DFT results

| Formula | Symmetry | Case | Theory | Remark | Calculated VBM–CBM gap [eV] | measured |
|---|---|---|---|---|---|---|
| HfWO$_{5}$ | No. 6 | (100) biaxial strain, ε = +1.5% | PBE | doubtful: the gap is so narrow that the bands may be crossed or inverted | 0.04 | - |
| ScVAlC | P-6m2 | - | PBEsol | - | 0.00 | - |
| ordered GeS$_{0.5}$Se$_{0.5}$ | No. 11 | +4.5% shear deformation between [100] and [010] | HSE06@PBE | - | 1.38 | unstrained GeS0.5Se0.5 (alloy, Pnma): band gap = 1.28 eV (optical absorption) |
| RbCl | Pm-3m | +2.4% biaxial strain in the (110) plane | PBE | - | 4.98 | unstrained RbCl (rock salt, Fm-3m): band gap = 8.5 eV (mostly low-temperature values) |
| GaAl3P3As | Pmm2 | on the lattice of InAl3P3As | HSE06 | - | 2.24 | - |
| ordered BeI$_{1.25}$Br$_{0.75}$ | No. 1 | - | PBEsol+D3(BJ)+SOC | - | 3.99 | - |
| AlS | - | sheet, on the lattice of AlSe | LDA | - | 1.63 | - |
| FeNiO$_{2}$ | No. 156 | - | revPBE | - | 0.00 | - |